DFT results

We ran PET-OMat-S (machine-learned potential) on Ti2AgAl (P4/mmm, #123) and found that its atomic volume is 16.6 Å³/atom.
When wurtzite InP (P63mc) (-3% biaxial strain in the (11-20) plane) is calculated with PBE+rVV10L, the atomic volume is 25.2 Å³/atom. Experiment gives unstrained InP (F-43m) a volume of 25.03 Å³/atom (diffraction).
We ran PET-OMat-S (machine-learned potential) on La2TaNbN4 (P-6m2, #187) and found that its atomic volume is 13.6 Å³/atom.
When Na2GeO3 (Cmc21, #36) is calculated with PET-OMat-S (machine-learned potential), the atomic volume is 14.4 Å³/atom. Experiment gives it a volume of 13.78 Å³/atom (diffraction).
We ran MACE-MPA-0+D3(BJ) (machine-learned potential) on GaB5N4P2 (Amm2) (remark: doubtful: it relaxed to a cell whose proportions differ from the given one's by over 8%) and found that its atomic volume is 12.0 Å³/atom.
When Ca3SiS (Pm-3m, #221) is calculated with AM05, the atomic volume is 27.7 Å³/atom.
We ran rev-vdW-DF2 on Ge4SSe2Te (Pm) and found that its atomic volume is 24.2 Å³/atom.
When Sn2GeSi (Pmm2, #25) (-2.25% axial strain in the [100] direction) is calculated with GFN1-xTB (tight binding), the atomic volume is 27.5 Å³/atom.
When Rb3CrCl6 (I4/mmm, #139) is calculated with DFT-PBEsol, the atomic volume is 32.8 Å³/atom.
When CdHgCu2S4 (P3m1, #156) is calculated with DFT-r2SCAN, the atomic volume is 21.1 Å³/atom.
When TiPtSiGe (Pmc21, #26) (biaxially strained by +4.5% in the (001) plane) is calculated with DFT-r2SCAN, the atomic volume is 16.8 Å³/atom.
When NaLaHf2Se6 (Amm2) is calculated with DFT-PBE, the atomic volume is 28.7 Å³/atom.
We ran vdW-DF on Li2PdAl (F-43m, #216) and found that its atomic volume is 15.0 Å³/atom. Measurements on Li2PdAl (F-43m) find a volume of 13.72 Å³/atom (diffraction).
We ran MACE-MPA-0 (machine-learned potential) on KYTi2O6 (P4/mmm, #123) and found that its atomic volume is 11.8 Å³/atom.
We ran optB88-vdW+U on Hg2Zn2SeSTe2 (P3m1, #156) and found that its atomic volume is 28.7 Å³/atom.
We ran DFT-PBE on Mg6CuSn (Amm2, #38) (biaxially strained by +2% in the (001) plane) and found that its atomic volume is 21.6 Å³/atom.
We ran DFT (LDA) on ScAl2InO6 (R3, #146) and found that its atomic volume is 9.7 Å³/atom.
We ran DFT-r2SCAN on TiTaNbN3 (C2, #5) and found that its atomic volume is 10.3 Å³/atom.
When LuBiSc2O6 (P4/mmm, #123) is calculated with MACE-MPA-0 (machine-learned potential), the atomic volume is 13.1 Å³/atom.
We ran PET-MAD-S 1.6 (machine-learned potential) on Hf2ZrTiO8 (Pm, #6) and found that its atomic volume is 11.3 Å³/atom.
We ran PET-MAD-S 1.6 (machine-learned potential) on Cd2ZnTe3 (I-4m2, #119) and found that its atomic volume is 32.8 Å³/atom.
We ran PET-OMAD-S+D3(BJ) (machine-learned potential) on hexagonal InGaO3 (P63/mmc) (at 3 GPa) and found that its atomic volume is 11.2 Å³/atom. As measured, InGaO3 (P63/mmc) at ambient pressure has a volume of 11.42 Å³/atom (diffraction).
We ran SevenNet-0 (machine-learned potential) on Co5Ge2Si3 (P4/mmm) (+1.5% biaxial strain in the (001) plane) and found that its atomic volume is 11.6 Å³/atom.
We ran MACE-MPA-0 (machine-learned potential) on GeIn2S2Te2 (Imm2) and found that its atomic volume is 27.0 Å³/atom.
When delafossite CuScO2 (R-3m, #166) (at a pressure of 6 GPa) is calculated with MS2, the atomic volume is 12.3 Å³/atom. Measurements on CuScO2 (R-3m) at ambient pressure find a volume of 12.75 Å³/atom (diffraction).
We ran PET-OMAD-S (machine-learned potential) on Mg2GeSiN4 (P21) and found that its atomic volume is 11.2 Å³/atom.
We ran PBE+U on Ca2Cr2BO7 (P-421m) and found that its atomic volume is 12.5 Å³/atom.
We ran EAM (force field) on D0a Cu3Al and found that its atomic volume is 11.7 Å³/atom.
We ran SevenNet-l3i5 (machine-learned potential) on Pb2ZrSnO6 (P4/mmm, #123) and found that its atomic volume is 14.5 Å³/atom.
We ran DFT-PBEsol on Ge2Si (Imm2, #44) (at a pressure of 4 GPa) and found that its atomic volume is 20.7 Å³/atom.
We ran PET-OMat-S (machine-learned potential) on Mg3ZnTe4 (P-4m2, #115) and found that its atomic volume is 33.3 Å³/atom.
When GeSiO4 (P21212) (at 2 GPa) is calculated with DFT-PBE, the atomic volume is 8.7 Å³/atom.